DFT results

[PBEsol] brannerite-type CdV2O6 [C2/m]: static dielectric constant κ = 22.3
[rVV10] Ni2PtAl3 [P3m1], +0.5% biaxial strain in the (10-10) plane: density of states within about 0.2 eV of the Fermi energy = 0.534 states/eV per atom, strain energy per atom = 0.449 meV/atom, average in-plane stress (tensile positive) = 1.075 GPa
[rigid-ion Morse (force field)] Sc2O3 [C2/m, no. 12]: V/N = 12.2 Å³ per atom [lab value: Sc2O3 (Ia-3): volume = 11.96 Å³/atom (diffraction)]
[revTPSS] ordered Rb0.5Li0.5HBrCl [C2, no. 5], +2.4% uniaxial strain along [010], other dimensions held: theoretical direct band gap = 4.955 eV